DFT results

BaFe2(CN)4 (P1, No. 1) by r2SCAN+rVV10 => volume per atom 15.8 Å^3/atom
AlB2-type WB2 (P6/mmm) by DFT (PBE) => volume per atom 8.9 Å^3/atom [experimental value: volume = 8.03 Å³/atom (diffraction)]
NaNbO2 (P63/mmc) by hybrid DFT (HSE06) => volume per atom 10.8 Å^3/atom [experimental value: volume = 11.01 Å³/atom (diffraction)]
Ac2Te2Se (R-3m) by r2SCAN+rVV10 => volume per atom 40.7 Å^3/atom
VMoNF5 (Pc, No. 7) by r2SCAN+rVV10 => volume per atom 12.9 Å^3/atom
scandium hafnium ruthenium arsenide Sc2Hf2Ru7As6 (Fmmm, No. 69) by DFT (r2SCAN) => volume per atom 15.7 Å^3/atom
Y3SiTe6 (Cccm, No. 66) by DFT (r2SCAN) => volume per atom 34.7 Å^3/atom
Sm5CuBi3 (P63/mcm) by DFT (PBEsol) => volume per atom 27.0 Å^3/atom
lithium tungsten oxide Li2WO4 (R3, No. 146) by DFT (PBE) => volume per atom 18.2 Å^3/atom [experimental value: Li2WO4 (C2/c): volume = 10.36 Å³/atom (diffraction)]
Ge2RuI6 (C2/m, No. 12) by r2SCAN+rVV10 => volume per atom 33.9 Å^3/atom
clinosafflorite (CoAs2) by DFT (r2SCAN) => volume per atom 15.4 Å^3/atom [experimental value: volume = 15.42 Å³/atom (diffraction)]
potassium iron ruthenium fluoride KFeRuF7 (Imma, No. 74) by DFT (r2SCAN) => volume per atom 15.1 Å^3/atom
CsFeGe2O6 (P1, No. 1) by r2SCAN+U => volume per atom 17.1 Å^3/atom
FeWO4Br (Imm2, No. 44) by r2SCAN+U+rVV10 => volume per atom 18.3 Å^3/atom
Y4MnFe3O12 (P21/c) by DFT (r2SCAN) => volume per atom 11.2 Å^3/atom
AgAlSiS4 (I-4, No. 82) by DFT (r2SCAN) => volume per atom 21.4 Å^3/atom
ZrPt4 intermetallic (P4/m, No. 83) by DFT (PBE) => volume per atom 16.4 Å^3/atom
AgVP2Se6 (P1) by r2SCAN+rVV10 => volume per atom 23.4 Å^3/atom [experimental value: AgVP2Se6 (C2): volume = 23.35 Å³/atom (diffraction)]
lutetium magnesium zirconium oxide Lu2MgZrO6 (Cmc21, No. 36) by hybrid DFT (HSE06) => volume per atom 12.1 Å^3/atom
CsFeSiO4 (Pna21, No. 33) by DFT (r2SCAN) => volume per atom 17.3 Å^3/atom
Ti2Ir2In intermetallic (P4/mbm, No. 127) by DFT (r2SCAN) => volume per atom 16.5 Å^3/atom
RuBe3 (P63/mmc) by DFT (r2SCAN) => volume per atom 9.3 Å^3/atom
calcium cerium oxide CaCeO3 (Pnma, No. 62) by DFT (r2SCAN) => volume per atom 14.8 Å^3/atom
aluminum tin telluride Al2SnTe4 (P4/nbm, No. 125) by r2SCAN+rVV10 => volume per atom 31.2 Å^3/atom